magnesium metagermanate ilmenite (0001) by r2SCAN+U => E_surf 1.14 J/m²
BaSrTi2O6 (I4mm) by hybrid DFT (HSE06) => calculated min. direct gap 3.34 eV [experimental value: BaSrTi2O6 (alloy, Pm-3m): smallest direct gap 3.96 eV (film, optical transmittance)]